DFT results

- BaAlBO3F2 (P-62c), +0.75% uniaxial strain along [0001]: r²SCAN (remark: doubtful) hole mass (harmonic mean over directions) 4.735 m_e
- zirconium tungsten telluride (ZrWTe8) (P422, #89): GGA-PBEsol (remark: doubtful: it includes the strain energy of another functional's geometry) energy of formation -0.29 eV per atom
- ordered Hf0.25Ti0.75O2 (P3m1, #156): HSEsol computed smallest direct gap 4.902 eV
- hafnium tantalum molybdenum carbide (HfTa2Mo2C5) (C2/m, #12), +4.5% [100]/[010] shear strain: GGA-PBE mean distance to the nearest neighbour 2.166 Å, shortest distance from Mo to its first shell of neighbours 2.145 Å, longest distance from Mo to its first shell of neighbours 2.350 Å
- TiHfSe2Te2 (Pm): PBE+D3(BJ) (remark: doubtful) density of states within about 0.2 eV of the Fermi level 0.313 states/eV per atom
- γ-TiCu, under 10 GPa pressure: GGA-PBEsol change in volume -5.862 %
- ordered AlP0.2As0.8 (Cm, #8): PET-OMat-S+D3(BJ) (machine-learned potential) energy of formation -0.44 eV per atom
- HfPtSe4 (P2/m): r2SCAN+D3(BJ) shortest distance from Hf to its first shell of neighbours 2.655 Å, longest distance from Hf to its first shell of neighbours 2.666 Å
- SrBa2F6 (P-3m1): r²SCAN volume 18.6 Å³ per atom
- tungsten cobalt silicide (WCoSi2) (P4/mmm, #123): GGA-PBE volume 12.6 Å³ per atom
- rokühnite (H4FeO2Cl2): revTPSS largest spin moment on one atom 3.551 μB
- cobalt oxide (CoO) (P42/mmc, #131): GGA-PBEsol lowest optical phonon at the zone centre (negative if imaginary) 199.7 cm⁻¹
- NbPbSi2Ge4 (Pm): SevenNet-l3i5 (machine-learned potential) (remark: without LO-TO splitting) top optical phonon 354 cm⁻¹
- calcium zinc oxide (CaZnO2) (R-3m, #166): GGA-PBEsol volume 11.4 Å³ per atom
- potassium fluoride (KF), 2D form: WC electron affinity 0.73 eV
- titanium oxide (TiO2) (P3221, #154): GGA-PBEsol volume 19.6 Å³ per atom [measured: TiO2 (P42/mnm): volume 10.40 Å³/atom (diffraction)]